formula & symmetry & case & functional & remark & result & experiment \\
\hline
FeMnSr2O6 & P4/mmm & [110]–[001] shear strain: +0.75% & r2SCAN+rVV10 & - & calculated band gap Eg 0.00 eV & - \\
TiSiC2 & P63mc & - & revPBE & - & calculated minimum vertical band gap 1.036 eV & - \\
wolframite-type MgWO4 & P2/c & -3% biaxial strain in the (010) plane & DFT (r2SCAN) & - & calculated band gap Eg 3.63 eV & MgWO4 (P2/c): optical gap 4.17 eV (at an unstated temperature, by ultraviolet–visible spectroscopy, on a sample made by solid-state reaction) \\
rock-salt GeSe & Fm-3m & - & DFT (r2SCAN) & doubtful: it includes the strain energy of another functional's geometry & enthalpy of formation -0.14 eV atom⁻¹ & GeSe (Pnma): formation enthalpy -50.3 kJ/mol, or -0.261 eV/atom (298.15 K, fluorine combustion calorimetry) \\
AsGaS2Te & Imm2 & constrained to the SbGaS2Te lattice & DFT (r2SCAN) & - & mean NN distance 2.373 angstrom; avg. NN distance at the As site (4 neighbors) 2.625 angstrom & - \\
Pd3Pt3Fe2 & P4mm & -2.25% biaxial strain parallel to (001), zero out-of-plane strain & EAM (force field) & - & energy relative to the unstrained structure 23.19 meV/atom; mean in-plane stress σ∥ (positive = tensile) -12.50 GPa & - \\
rock salt NaF & - & under 9 GPa pressure & GW (G0W0@PBE) & - & calculated minimum vertical band gap 11.78 eV & NaF (Fm-3m) at ambient pressure: band gap 11.0 eV \\
PbCdO2 & P4mm & under 4.5 GPa pressure & HSE06@PBE & - & calculated band gap Eg 1.95 eV & - \\
ordered Si0.75Sn0.25 & P-4m2 & (001) biaxial strain, ε = -1.6% & DFT (r2SCAN) & - & volume per atom 23.0 Å3/atom & - \\
Mo2Ti2Ge3Si5 & Amm2 & - & AM05 & - & enthalpy of formation -0.48 eV atom⁻¹ & - \\
Zn3Cd4BeTe8 & Pm & - & PET-MAD-S 1.6 (machine-learned potential) & without LO-TO splitting & highest Γ-point phonon frequency 416 1/cm & - \\
GaSe & - & two-dimensional (2D) nanosheet & PET-OMAD-S (machine-learned potential) & - & average two-dimensional elastic modulus E2D 64.81 N/m & - \\
ordered Si0.375Ge0.625 & P-43m & - & PET-OMat-S (machine-learned potential) & - & enthalpy of formation 0.02 eV atom⁻¹ & - \\
CdZn5S4Se2 & P3m1 & +1.6% uniaxial strain along [1-100] & MS2 & - & mh* (harmonic average over directions) 0.399 m_0; energy relative to the unstrained structure 1.319 meV/atom; stress along the uniaxial loading direction (positive for tension) 1.264 GPa & - \\
Ga6PdLi & P4/mmm & - & MACE-MPA-0 (machine-learned potential) & doubtful: it relaxed to a cell whose proportions differ from the given one's by over 8% & GH 12.39 GPa; isotropic Young's modulus in the Voigt–Reuss–Hill (VRH) scheme 34.51 GPa; elastic stiffness c11 60.46 GPa; elastic stiffness c12 39.52 GPa; elastic stiffness c13 56.30 GPa; elastic stiffness c33 96.86 GPa & - \\
ordered Zr0.5Ti0.5S2 & P-3m1 & (0001) biaxial strain, ε = +1.2% & PBE+D3(BJ) & - & energy relative to the unstrained structure 2.660 meV/atom; mean in-plane stress σ∥ (positive = tensile) 1.909 GPa & - \\
Sn2Ge2STe3 & Cm & (010) biaxial strain, ε = +2% & DFT-PBE & - & calculated minimum vertical band gap 0.533 eV & - \\
cubic perovskite MoBaO3 & Pm-3m & (110) biaxial strain, ε = -2% & rev-vdW-DF2 & doubtful: the k-mesh, or the interpolation on it, may be too coarse & mean density of states in a window of roughly ±0.2 eV centred on EF 0.381 states/eV per atom & - \\
Cr2BiLiO6 & Cmm2 & - & DFT (r2SCAN) & - & net spin moment 0.40 μB per atom & - \\
beta-GeTe & - & - & hybrid DFT (HSE06) & doubtful: the step to a band edge, which was taken from another method's bands, may not hold here & calculated minimum vertical band gap 0.550 eV & - \\
BiFe2AlO6 & R3 & - & DFT (r2SCAN) & - & volume per atom 11.0 Å3/atom & - \\
Mo2W2S5Se3 & - & two-dimensional (2D) nanosheet, uniaxial ΔL/L0 = +2.4% along the in-plane direction orthogonal to a shortest lattice vector & DFT (r2SCAN) & - & mh* (harmonic average over directions) 2.251 m_0; energy relative to the unstrained structure 6.513 meV/atom; σ2D (uniaxial, tensile positive) 2.905 N/m & - \\
Cr4AlCuS8 & F-43m & (111) biaxial strain, ε = +1% & DFT-PBE & - & largest single-site spin moment (m_max) 3.004 μB & unstrained Cr4AlCuS8 (F-43m): ordered moment 2.2 μB (for Cr, 2 K, powder neutron diffraction) \\
PtAg & P-6m2 & - & DFT-PBE & - & mean density of states in a window of roughly ±0.2 eV centred on EF 0.416 states/eV per atom; average Fermi velocity 8.219 10⁵ m/s & - \\